WC run on rock-salt silver chloride (Fm-3m, No. 225) finished: calculated direct band gap = 3.039 eV [measured: smallest direct gap = 5.15 eV]
HSE06@PBE run on w-boron nitride (P6₃mc, No. 186) finished: calculated direct band gap = 9.993 eV [measured: BN (hexagonal layered, P63/mmc): smallest direct gap = 6.36 eV (film, 300 K, photocurrent excitation spectroscopy)]
DFT-PBE run on ZrO2 (P42/nmc), (100) surface, 7.2 Å film finished: calculated direct band gap = 3.553 eV [measured: ZrO2 (tetragonal, P42/nmc): smallest direct gap = 5.87 eV (film, nanostructure, 5 nm layers in Al2O3 nanolaminate, Al2O3 absorption subtracted, optical transmission and reflection)]
HSE06@PBE run on Rb₂ClI (P4/mmm, No. 123) finished: calculated direct band gap = 4.451 eV